Simulation summary

TaMo3 (Cmmm)
functional: PET-OMAD-S (machine-learned potential)
average volume per atom: 15.8 A^3/atom

InB3N3As (Pmm2), at 0.5 GPa
functional: DFT (LDA)
average volume per atom: 17.1 A^3/atom

TaRu (P4/mmm), at 3 GPa
functional: DFT-PBE
average volume per atom: 15.8 A^3/atom
experimental value: TaRu (P4/mmm) at ambient pressure: volume 15.37 Å³/atom (diffraction)

NiZnSe$_{2}$ (R-3m)
functional: PET-OMat-S (machine-learned potential)
average volume per atom: 17.4 A^3/atom